NaVI₃ [R3̄] by r²SCAN → cell volume per atom 33.9 A^3/atom
Mn2Rh3As [Immm] by r²SCAN → cell volume per atom 13.9 A^3/atom
AuAlSe₂ [I4̄2d] by GGA-PBE → cell volume per atom 24.9 A^3/atom
V₂O₃(OH)₂ [C2/m] by r2SCAN+U+rVV10 → cell volume per atom 9.5 A^3/atom
HAsO₃ [Cc] by r2SCAN+rVV10 → cell volume per atom 9.3 A^3/atom
Y₃MgH₄ [P4/mmm] by r²SCAN → cell volume per atom 15.8 A^3/atom
antiperovskite Y3TlC [Pm-3m] by r²SCAN → cell volume per atom 23.7 A^3/atom
ScV₂B₆ [R3̄m] by r²SCAN → cell volume per atom 8.4 A^3/atom
SrFe₂P₂ [I4/mmm] by r²SCAN → cell volume per atom 17.7 A^3/atom
Ba2AuBi [Fm-3m] by HSE → cell volume per atom 36.6 A^3/atom
Ca(OH)Cl [P6₃mc] by r2SCAN+rVV10 → cell volume per atom 15.6 A^3/atom
tetragonal Mn₂PtSn [I4̄m2] by r²SCAN → cell volume per atom 16.5 A^3/atom
Mn4TiO6 [I-4] by r2SCAN+U → cell volume per atom 13.5 A^3/atom
Cr4ZnSb4Te [R3m] by r²SCAN → cell volume per atom 22.5 A^3/atom
Ca₃Fe₂O₆ [I4/mmm] by r2SCAN+U → cell volume per atom 12.5 A^3/atom
ThCuGa [I4₁md] by r²SCAN → cell volume per atom 21.2 A^3/atom
K₂PbCr₂O₈ [R3̄m] by r²SCAN → cell volume per atom 15.0 A^3/atom
ordered Sr₀.₅Ca₀.₅S [P4/mmm] by HSE → cell volume per atom 25.5 A^3/atom
UZr₂TaC₄ [R3m] by r²SCAN → cell volume per atom 13.1 A^3/atom
Mg3ZnS4 [Cmmm] by r2SCAN+rVV10 → cell volume per atom 17.1 A^3/atom
NaIF6 [R-3] by HSE → cell volume per atom 19.7 A^3/atom
K₃Fe₂Br₂Cl₇ [C2/m] by r2SCAN+U+rVV10 → cell volume per atom 25.8 A^3/atom
K₂MoCl₆ [C2/m] by r2SCAN+U+rVV10 → cell volume per atom 26.0 A^3/atom [lab value: K2MoCl6 (Fm-3m): volume 26.55 Å³/atom (diffraction)]
Cs₃CoI₅ [P6₃mc] by GGA-PBE → cell volume per atom 59.0 A^3/atom [lab value: Cs3CoI5 (Pnma): volume 47.30 Å³/atom (diffraction)]
TlYSe₂ [R3̄m] by HSE → cell volume per atom 29.4 A^3/atom
CuMnO2 [C2/m] by GGA-PBE → cell volume per atom 11.8 A^3/atom [lab value: volume 11.38 Å³/atom (diffraction)]
Bi₂WO₆ [Aea2] by r²SCAN → cell volume per atom 13.9 A^3/atom [lab value: Bi2WO6 (Pca21): volume 13.55 Å³/atom (diffraction)]
Ba2N2(CN2) [C2/m] by r²SCAN → cell volume per atom 19.5 A^3/atom
HfSeS [R3̄m] by r²SCAN → cell volume per atom 25.6 A^3/atom
Ba₂MnZn₂As₂O₂ [I4/mmm] by r²SCAN → cell volume per atom 19.3 A^3/atom
SnGe₂As₃ [C2/m] by optB86b-vdW → cell volume per atom 25.3 A^3/atom
LiLuSiSe₄ [Pmn2₁] by r2SCAN+rVV10 → cell volume per atom 24.5 A^3/atom